DFT results

crystal & space group & case & functional & remark & result & measured \\
\hline
HfSn$_2$N$_4$ & Pm & - & DFT (PBEsol) & doubtful & hole effective mass m$_h$* harmonically averaged over directions 1.473 mₑ & - \\
Mo$_2$As$_2$O & R$\bar{3}$m & [0001] axis strained uniaxially by -1.5% & LAK & - & N(E) within ~0.2 eV of E$_F$ 0.685 states/eV per atom; ΔE vs. the undeformed cell 3.309 meV atom⁻¹; stress along the uniaxial loading direction (positive for tension) -3.397 GPa & - \\
HoCoNiSb$_2$ & P4/nmm & - & DFT (PBE) & - & mean atomic volume 19 Å3/atom & - \\
Rb$_2$KCrF$_6$ & Fm$\bar{3}$m & - & DFT (PBEsol) & - & mean atomic volume 17 Å3/atom & volume 17.14 Å³/atom (diffraction) \\
Mo$_2$NbN$_3$ & P$\bar{6}$ & - & SevenNet-0 (machine-learned potential) & - & wavenumber of the lowest-lying optical phonon at the Brillouin zone centre (negative if imaginary) -85.19 cm^-1 & - \\
CrMoO$_6$ & - & 2D sheet, -0.5% in-plane biaxial strain & r2SCAN meta-GGA & doubtful & ionisation energy 9.1 eV & - \\
Mn$_2$Fe$_4$CdPb & R$\bar{3}$m & - & DFT (PBEsol) & - & calculated E$_{gap}$ 0.0 eV & - \\
WMoO$_6$ & P4mm & under biaxial strain of +2% in the (001) plane & MACE-MPA-0 (machine-learned potential) & - & mean atomic volume 15 Å3/atom & - \\
AgNiGe$_2$O$_6$ & C2/c & - & r2SCAN meta-GGA & - & maximum atom-resolved spin moment 1.700 Bohr magnetons & - \\
PtPdCd$_2$ & C2/m & - & r2SCAN meta-GGA & - & N(E) within ~0.2 eV of E$_F$ 0.423 states/eV per atom; mean Fermi speed 7.004 10⁵ m/s & - \\
3R-MoS2 & R3m & +2.4% uniaxial strain along [11-20], other dimensions held & PBE+D3(BJ) & - & hole effective mass m$_h$* harmonically averaged over directions 0.649 mₑ; ΔE vs. the undeformed cell 6.365 meV atom⁻¹; stress along the uniaxial loading direction (positive for tension) 5.096 GPa & unstrained MoS2 (2H, P63/mmc): hole mass 0.8 m_e (in the basal plane, 20 K, ARPES) \\
AgIn & Pm$\bar{3}$m & - & DFT (PBE) & - & ΔH$_f$ 0.0 eV/atom & - \\
antiperovskite Li$_3$OCl & - & - & DFT-LDA & - & wavenumber of the lowest-lying optical phonon at the Brillouin zone centre (negative if imaginary) 160.2 cm^-1; orientationally averaged electronic relative permittivity ε$_r$,∞ 3.302; long-wavelength index of refraction (isotropic average) 1.817; optical birefringence (extraordinary minus ordinary) 0.000 & - \\
Mo1 P4 Ta1 V2 & P6̄m2 & - & revPBE & - & N(E) within ~0.4 eV of E$_F$ 0.416 states/eV per atom & - \\
Hf$_2$Si$_3$C$_5$ & R3m & - & PET-OMat-S (machine-learned potential) & - & mean atomic volume 13 Å3/atom & - \\
GeSi$_5$C$_6$ & P3m1 & using the SnSi$_5$C$_6$ cell parameters & GLLB-SC & - & hole effective mass m$_h$* harmonically averaged over directions 0.590 mₑ & - \\
Sr$_3$CdF$_8$ & Pm$\bar{3}$m & - & DFT (PBE) & - & calculated lowest direct bandgap 4.862 eV & - \\
Ba$_3$ZrTi$_2$O$_9$ & Pmm2 & at 5 GPa & DFT (PBEsol) & - & average electron effective mass 0.74 mₑ & - \\
TaRuCo$_2$ & P4/mmm & - & DFT-LDA & - & N(E) within ~0.2 eV of E$_F$ 0.973 states/eV per atom; mean Fermi speed 3.430 10⁵ m/s & - \\
Zr$_2$SeTe$_3$ & P$\bar{3}$m1 & P$\bar{3}$m1 chemical order, 20% hetero-pairs & PBE+D3(BJ) & - & mean atomic volume 28 Å3/atom & - \\
orthorhombic KNbO$_3$ & - & starting from the Pm structure & PBEsol0 & - & calculated E$_{gap}$ 4.2 eV & - \\
Bi7As3 & Cm & -1% biaxial strain in the (010) plane & DFT (PBE) & - & a-axis lattice constant 8.330 Å; unit cell dimension b 4.364 Å; cell parameter along the c axis 17.75 Å; volumetric mass density 8.723 g cm⁻³; ⟨d$_{NN}$⟩ 2.869 Å; distance from bismuth to the closest atom in its first coordination shell 2.809 Å & - \\
CuGaSSe & Cc & - & r²SCANh & - & calculated lowest direct bandgap 1.622 eV & CuGaSSe (I-42d): band gap 2.08 eV (experimental value quoted from Samanta) \\
BaSrTi$_2$O$_6$ & P4/mmm & on the lattice of BaSrHf2O6 & DFT (PBE) & - & ⟨d$_{NN}$⟩ 2.239 Å; ⟨d⟩ from the Ti site to its 6 NNs 2.085 Å & - \\